r2SCAN run on ZnCdGeSiO6 (space group Pc) finished: calculated band gap Eg = 2.9 eV
PBEsol run on Pt2GeSi (space group P21/m) finished: lattice constant a = 5.662 angstrom, cell parameter along the b axis = 3.640 angstrom, lattice constant c = 6.050 angstrom, density = 13.07 g/cm³, average nearest-neighbor distance = 2.445 angstrom, β angle of the conventional unit cell = 90.26 °
PBE run on disodium carbonate (space group #12) finished: atomic volume = 12 A^3/atom; vs measured: volume = 11.56 Å³/atom (295 K, diffraction)
SevenNet-0 (machine-learned potential) run on CoNiSi₄ (space group #12), (001) face, 6.4 Å thick finished: specific surface energy = 1.3 J m⁻²